Benchmark for RbVBr3 (P63/mmc)

Lattice constant c. Calculations give 6.534 Å with PBE and 6.451 Å with r2SCAN. In the lab it is 6.28 Å (diffraction).

Lattice constant a. Calculations give 7.551 Å with PBE and 7.454 Å with r2SCAN. In the lab it is 7.408 Å (diffraction).

Volume. Calculations give 32.23 Å³/atom with SevenNet-0 (machine-learned potential), 29.17 Å³/atom with r2SCAN+rVV10, 31.04 Å³/atom with r2SCAN, 32.46 Å³/atom with PET-OMat-S (machine-learned potential), 29.58 Å³/atom with r2SCAN+U+rVV10, 31.36 Å³/atom with PBE, 32.78 Å³/atom with MACE-MPA-0 (machine-learned potential), 30.86 Å³/atom with r2SCAN+U and 29.44 Å³/atom with PBEsol. In the lab it is 29.85 Å³/atom (diffraction).